DFT results

With HSE06+D3, we obtain for InGaSeTe (space group P3m1) (-0.5% biaxial strain in the (0001) plane) a mean atomic volume of 30.2 Å³/atom.
Calculations on ScPt2Ga (space group P4/mmm) with PET-OMAD-S (machine-learned potential) yield a mean atomic volume of 16.0 Å³/atom.
With DFT-HSE06, we obtain for CaAu2In (space group I4/mmm) a mean atomic volume of 21.5 Å³/atom.
Calculations on Zr2Si2TeSe (space group P4mm) (-1% (110) biaxial strain) with DFT-HSE06 yield a mean atomic volume of 20.0 Å³/atom.
With MS1, we obtain for Ni5Li (space group P4/mmm) a mean atomic volume of 10.8 Å³/atom.
With DFT-PBEsol, we obtain for FrCu3S2 (space group P-3m1) a mean atomic volume of 27.2 Å³/atom.
With PET-MAD-S 1.6 (machine-learned potential), we obtain for AuGaSe2 (space group I-42d) a mean atomic volume of 24.3 Å³/atom.
With MACE-MPA-0 (machine-learned potential), we obtain for Cs2TlInBr4 (space group P2/m) a mean atomic volume of 43.7 Å³/atom.
Calculations on Zr6GaZn (space group P-6m2) with PET-OMat-S (machine-learned potential) yield a mean atomic volume of 20.8 Å³/atom.
With DFT (LDA), we obtain for Zr6PtIn (space group Pm-3) a mean atomic volume of 19.8 Å³/atom.
Calculations on Pd5Sn (space group C2/m) (-3% (010) biaxial strain) with HSE12s yield a mean atomic volume of 15.2 Å³/atom.
Calculations on Ruddlesden-Popper Ba2ZrO4 (space group I4/mmm) (external pressure of 6 GPa) with DFT-PBEsol yield a mean atomic volume of 15.8 Å³/atom. Experiment gives Ba2ZrO4 (I4/mmm) at ambient pressure a volume of 17.16 Å³/atom (diffraction).
Calculations on CsRb2I3 (space group P-3m1) with DFT-HSE06 yield a mean atomic volume of 54.2 Å³/atom.
Calculations on Zn5CdS2Se4 (space group P1) with HISS+SOC yield a mean atomic volume of 22.5 Å³/atom.
Calculations on Na2PdSe2 (space group Cmc21) with DFT-PBEsol yield a mean atomic volume of 22.2 Å³/atom.
Calculations on Sb2Ti4O11 (space group C2/m) with DFT (LDA) yield a mean atomic volume of 11.7 Å³/atom.
Calculations on VWMoRu (space group F-43m) with DFT-r2SCAN yield a mean atomic volume of 14.6 Å³/atom.
Calculations on Sc4CSe3 (space group Cmmm) with WC yield a mean atomic volume of 17.9 Å³/atom.
Calculations on Te4As3PCl4 (space group P3m1) with r2SCAN+D3(BJ) yield a mean atomic volume of 26.3 Å³/atom.
Calculations on KNbO3 (space group P4mm) (uniaxially strained by -3% along [001]) with DFT-HSE06 yield a mean atomic volume of 12.7 Å³/atom. As measured, unstrained KNbO3 (P4mm) has a volume of 12.98 Å³/atom (diffraction).
Calculations on CsRb2PF6 (space group R3) with DFT-HSE06 yield a mean atomic volume of 22.2 Å³/atom.
Calculations on CdSe (space group Fm-3m) with vdW-DF-cx yield a mean atomic volume of 22.8 Å³/atom. In the lab, CdSe (P63mc) shows a volume of 28.05 Å³/atom (diffraction).
Calculations on KO (space group C2/m) with HISS yield a mean atomic volume of 19.4 Å³/atom. When KO (Cmce) is measured, the volume is 19.10 Å³/atom (diffraction).
Calculations on Zn5HgS2Te4 (space group P3m1) with DFT-r2SCAN yield a mean atomic volume of 26.5 Å³/atom.